First-principles data

Within r2SCAN+SOC, Zn substituting for Al (Zn_Al) in B20 PdAl (1 of 16 replaced) is found to have a substitution energy of 0.97 eV.

Within GGA-PBEsol, rhombohedral Sc4Ir2Rh (space group R-3m, #166) is found to have a density of states within about 0.2 eV of the Fermi level of 0.551 states/eV per atom, a shear modulus (Hill average) of 50.37 GPa, a Young's modulus (Hill average) of 134.3 GPa, an elastic constant C11 of 201.1 GPa, an elastic constant C12 of 100.0 GPa and an elastic constant C13 of 106.8 GPa.

A neutral Al vacancy (next to 8 Al, 2 Cu and 2 Ti) in TiAgCuAl9 (space group P4mm) (24-atom cell, from the pure elements) was studied in PET-OMat-S (machine-learned potential), where its formation energy equals 0.98 eV.

Within GGA-PBEsol, Ti substituting for Nb (Ti_Nb) (site 2 of 2) in hexagonal Nb3MnSe6 (space group P6322, #182) (1 of 12 replaced) is found to have a substitution energy of -0.35 eV.

Within GGA-PBEsol, Ca substituting for V in spinel MgV2O4 (space group Fd-3m) (25% Ca) (remark: not the ground state) is found to have a density of states within about 0.4 eV of the Fermi level of 0.520 states/eV per atom, a spin polarisation near the Fermi level of 90.80 %, a net spin moment of the cell of 5 μB and a largest spin moment on one atom of 1.316 μB.

Within GGA-PBEsol, a neutral vacant Si site (Va_Si) in cubic ordered RuGe0.5Si0.5 (space group Fm-3m, #225) (32-atom supercell) is found to have a density of states within about 0.4 eV of the Fermi level of 0.337 states/eV per atom.

Pb substituting for In (Pb_In) in monoclinic InAl2As3 (space group Cc, #9) (1 of 8 replaced) was studied in r²SCAN (remark: doubtful), where its substitution energy equals 1.51 eV.

La2AgCu (space group Pmn21) was studied in r²SCAN, where its lattice constant a equals 4.797 Å, its lattice constant b equals 7.711 Å and its lattice constant c equals 5.802 Å.

Within HSE06, a neutral Sb antisite on the As site (Sb_As) (site 2 of 2) in orthorhombic In8PAs6Sb (space group Fmm2, #42) (32-atom supercell) is found to have a theoretical widest gap near the Fermi level of 0.413 eV and a theoretical gap between filled and empty levels of 0.413 eV.

Fe substituting for Hg (Fe_Hg) in trigonal HgTe (mercury telluride) (space group P3221, #154) (1 of 12 replaced) was studied in GGA-PBEsol (remark: doubtful: the moment doesn't fit the electron count, so bands are partly filled on this k-mesh), where its net spin moment of the cell equals 3.889 μB and its largest spin moment on one atom equals 3.069 μB.

A neutral Cu vacancy in SrRuCuO5 (space group C2/c) (32-atom cell, from the pure elements) was studied in GGA-PBEsol, where its formation energy equals 1.94 eV.

Within vdW-DF-cx, cubic MnSb2 (manganese diantimonide) (space group Pa-3, #205) is found to have a density of states within about 0.4 eV of the Fermi level of 0.572 states/eV per atom, a spin polarisation near the Fermi level of -40.18 % and a largest spin moment on one atom of 3.092 μB. When MnSb2 (Pnnm) is measured, the ordered moment is 2.7 μB (for Mn, 4 K, powder neutron diffraction).

Within r2SCAN+D3(BJ), neutral O at an interstitial site (O_i) in rhombohedral LiLuS2 (space group R-3m, #166) (28-atom simulation cell, with respect to the elemental phases) is found to have a formation energy of -0.76 eV.

Within HSE06, InGaAsSb (space group P2221) is found to have a theoretical band gap of 0.17 eV.

Within HSE06, the (001) surface of Mn4CuS8 (space group F-43m) (9.2 Å film) (remark: not the ground state) is found to have a theoretical band gap of 0.00 eV.

Within GGA-PBEsol, tetragonal MnPdGa2 (space group P4/mmm, #123) is found to have a formation energy of -0.36 eV per atom.

Within HSE06, Li substituting for Mg (Li_Mg) in cubic MgHfZn2 (space group Fm-3m, #225) (1 of 8 replaced) is found to have a substitution energy of -0.13 eV.

A neutral native H interstitial (H_i) in beta-potassium silanide (space group Pnma, #62) (40-atom supercell) was studied in HSE06, where its largest shift of a host atom equals 0.271 Å.

monoclinic TiMo2Si5Ge (space group C2, #5) was studied in GGA-PBEsol, where its volume equals 13.7 Å³ per atom.

the (1 0 0) monoclinic KLiZnTe2 surface (space group C2/m, #12) (6.0 Å thick layer) was studied in HSE12, where its theoretical band gap equals 2.51 eV.

A neutral vacant Si site (Va_Si) in tetragonal BaCuSi2O6 (Han purple) (space group I4/mmm, #139) (40-atom simulation cell, with respect to the elemental phases) was studied in r2SCAN+D4, where its formation energy equals 12.84 eV.

rhombohedral Au3Al2 (space group R-3m, #166) was studied in LDA, where its theoretical band gap equals 0.00 eV.

Within HSEsol, tetragonal LiGaS2 (lithium thiogallate) (space group I-42d, #122) is found to have a theoretical band gap of 4.26 eV. Measurements on LiGaS2 (orthorhombic Pna21) find a band gap of 4.15 eV (single crystal, optical absorption).

Ge substituting for Al (Ge_Al) in L10 titanium aluminide (1 of 16 replaced) was studied in TM, where its density of states within about 0.4 eV of the Fermi level equals 0.850 states/eV per atom.